{"compound": "CaSm2BeO5", "space_group": "Pmc21", "method": "HSE06", "formation energy from the elements [eV atom⁻¹]": -3.27}
{"compound": "(SOCl2)2(Cl2)", "space_group": "C2/m", "method": "r²SCAN", "magnetic moment [Bohr magnetons per atom]": 0.00}
{"compound": "Sr2NiO2Cl2", "space_group": "I4/mmm", "method": "GGA-PBE", "V/N [Å3/atom]": 18.4}
{"compound": "PSF3", "space_group": "Pnma", "method": "r2SCAN+D4", "V/N [Å3/atom]": 18.6}
{"compound": "NaRu2O4", "space_group": "P-1", "method": "r2SCAN+rVV10", "formation energy from the elements [eV atom⁻¹]": -1.27}
{"compound": "Li4Pd5O12", "space_group": "C2/c", "method": "PBE0", "V/N [Å3/atom]": 10.7}
{"compound": "β-SnS", "space_group": "Cmcm", "method": "GGA-PBE", "calculated Eg (direct) [eV]": 0.71, "lab value": "SnS (alpha-SnS, orthorhombic Pnma): smallest direct gap = 1.3 eV (single crystal, 300 K, spectroscopic ellipsometry)"}
{"compound": "Sb2N2Se3F12", "space_group": "P1", "method": "r2SCAN+D4", "calculated Eg (direct) [eV]": 2.52}
{"compound": "BiCuTeBr2", "space_group": "Pnma", "method": "HSEsol", "calculated Eg (direct) [eV]": 1.75, "calculated band gap with SOC [eV]": 1.25, "D_calc [g/cm^3]": 6.83, "energy above the convex hull of competing phases [meV/atom]": 28}
{"compound": "Ni3Se2S", "space_group": "Cmcm", "method": "r²SCAN", "V/N [Å3/atom]": 15.4}
{"compound": "BaYCuS3", "space_group": "Cmcm", "method": "r²SCAN", "D_calc [g/cm^3]": 4.61, "energy above the convex hull of competing phases [meV/atom]": -59, "cohesive energy [eV atom⁻¹]": 5.14}
{"compound": "CsIr(PO4)2", "space_group": "C2/m", "method": "r2SCAN linear response, Monte Carlo", "T_N (linear response) [K]": 35}